{"compound": "Mo2RhNi", "space_group": "I4/mmm", "method": "PBEsol", "average volume per atom [Å^3/atom]": 13.5}
{"compound": "MgY3O", "space_group": "Pmmm", "method": "r2SCAN+D3(BJ)", "average volume per atom [Å^3/atom]": 22.9}
{"compound": "Sn2Si3", "space_group": "Imm2, orthorhombic", "method": "r2SCAN+rVV10", "average volume per atom [Å^3/atom]": 25.3}
{"compound": "RhPdZnAl", "space_group": "P4mm", "system": "+3% uniaxial strain along [110]", "method": "rVV10", "average volume per atom [Å^3/atom]": 14.5}
{"compound": "V5Al", "space_group": "Cmmm, orthorhombic", "system": "pressure: 10 GPa", "method": "r2SCAN", "average volume per atom [Å^3/atom]": 12.9}
{"compound": "tellurantimony (diantimony tritelluride)", "system": "under uniaxial strain of +0.8% in the [1-100] direction", "method": "MACE-MPA-0+D3(BJ) (machine-learned potential)", "average volume per atom [Å^3/atom]": 31.6, "experimental value": "unstrained Sb2Te3 (R-3m): volume 31.97 Å³/atom (302 K, diffraction)"}
{"compound": "HfRhNiCu", "space_group": "Pmmm", "system": "-0.8% biaxial strain in the (001) plane", "method": "WC", "average volume per atom [Å^3/atom]": 13.5}
{"compound": "CaCuAs", "space_group": "P4/nmm", "method": "HSE06", "average volume per atom [Å^3/atom]": 19.7}
{"compound": "V3Au2", "space_group": "I4/mmm", "method": "HSE12", "average volume per atom [Å^3/atom]": 14.6}
{"compound": "Ti2VRh", "space_group": "P4/mmm, tetragonal", "method": "r2SCAN", "average volume per atom [Å^3/atom]": 14.7}
{"compound": "VPd2Ag", "space_group": "P4/mmm, tetragonal", "method": "PBEsol", "average volume per atom [Å^3/atom]": 14.6}
{"compound": "CsSnTe2S", "space_group": "P1", "method": "PBEsol", "average volume per atom [Å^3/atom]": 37.1}
{"compound": "Ca2PtO4", "space_group": "Cmmm, orthorhombic", "method": "PBEsol", "average volume per atom [Å^3/atom]": 14.2}
{"compound": "chalcopyrite zinc silicon diphosphide", "method": "r2SCAN+D3(BJ)-ATM", "average volume per atom [Å^3/atom]": 18.7}
{"compound": "IrSnSe4", "space_group": "P-1", "method": "optPBE-vdW", "average volume per atom [Å^3/atom]": 24.6}
{"compound": "VGaRu2", "space_group": "P4/mmm, tetragonal", "method": "PBEsol", "average volume per atom [Å^3/atom]": 13.2}